Simulation summary

Q: What does DFT-r2SCAN give for Y₃AlN in Pm3̄m?
A: The shear elastic modulus is 72 GPa and the elastic modulus is 172 GPa.

Q: What does r2SCAN+rVV10 give for ScZrN₂ in R3̄m?
A: The shear elastic modulus is 177 GPa and the elastic modulus is 427 GPa.

Q: What does DFT-r2SCAN give for Sr7PdRh8Te8O48 in C2?
A: The shear elastic modulus is 47 GPa and the elastic modulus is 123 GPa.

Task: estimate the DFT-r2SCAN result for Cd₃Ta₂O₈ in C2/c.
Answer: shear elastic modulus 32 GPa and elastic modulus 85 GPa

Task: estimate the DFT-r2SCAN result for Hf₅Re₄In in P4/mmm.
Answer: shear elastic modulus 76 GPa and elastic modulus 198 GPa

Task: estimate the DFT-r2SCAN result for Lu3SiC in Cmcm.
Answer: shear elastic modulus 64 GPa and elastic modulus 157 GPa

Q: What does DFT-r2SCAN give for CaAgGe in C2/m?
A: The shear elastic modulus is 32 GPa and the elastic modulus is 83 GPa.

Task: estimate the DFT-r2SCAN result for V₃Zn in Cmmm.
Answer: shear elastic modulus 47 GPa and elastic modulus 126 GPa

Task: estimate the r2SCAN+rVV10 result for Dy₂InTe in R3̄m.
Answer: shear elastic modulus 30 GPa and elastic modulus 77 GPa

Task: estimate the DFT-r2SCAN result for MAB phase manganese aluminum boride in Cmmm.
Answer: shear elastic modulus 140 GPa and elastic modulus 314 GPa
Experiment gives Mn2AlB2 (Cmmm) a shear modulus of 102 GPa (with 9 to 12 vol% of impurity phases, at 300 K, by resonant ultrasound spectroscopy, on a polycrystal) and a Young's modulus of 243 GPa (with 9 to 12 vol% of impurity phases, at 300 K, by resonant ultrasound spectroscopy, on a polycrystal).

Q: What does r2SCAN+rVV10 give for Sr3Sn2Se7 in P21/c?
A: The shear elastic modulus is 14 GPa and the elastic modulus is 37 GPa.

Q: What does DFT-r2SCAN give for Ho2Al3Si2 in C2/m?
A: The shear elastic modulus is 74 GPa and the elastic modulus is 176 GPa.